First-principles data

At the PW91 level, GeO2 in P41212 shows a computed minimum direct band gap of 3.588 eV. Experiment gives GeO2 (rutile, P42/mnm) a band gap of 4.68 eV.
At the PW91 level, Co7Ge4 in P-6m2 ((0001) in-plane biaxial strain of +1.5%) shows a density of states within about 0.4 eV of the Fermi energy of 1.083 states/eV per atom, a spin polarization near EF of -34.34 % and a maximum spin magnetic moment on a single atom of 1.086 μB.
According to PBE, cubic TaC has a C44 of 176.2 GPa, a ν (Hill average) of 0.228, an isotropic aggregate VP of 6.545 km/s, a polycrystalline transverse sound velocity of 3.883 km/s and a Debye temperature from elastic wave velocities of 572.3 K. When it is measured, the C44 is 153 GPa (B1, single crystal, ultrasonics), the Poisson's ratio is 0.24 (experiment of Brown et al. 1966) and the Debye temperature is 572 K (NaCl type, from elastic constants).
According to PBEsol, Co3Cu in I4/mmm has a magnetic moment per atom of 1.28 μ_B/atom.
According to PBE, Si2C in P-3m1 has an a of 3.541 Å, a c lattice constant of 8.513 Å, a crystallographic density Dx of 2.449 g/cm3 and a mean nearest-neighbor separation of 2.006 Å.
At the HSE06@PBE level, GeSi3O8 in Cmmm (+1% biaxial strain in the (001) plane, other dimensions held) shows a computed VBM–CBM gap of 5.68 eV.
According to PBEsol, K2NiF4 in I4/mmm (-1.2% biaxial strain in the (001) plane) has an average volume per atom of 14.6 Å3/atom. In experiments on unstrained K2NiF4 (I4/mmm), the volume is 14.99 Å³/atom (diffraction).
At the PBEsol level, Ni2PF in R-3m shows an average volume per atom of 10.8 Å3/atom.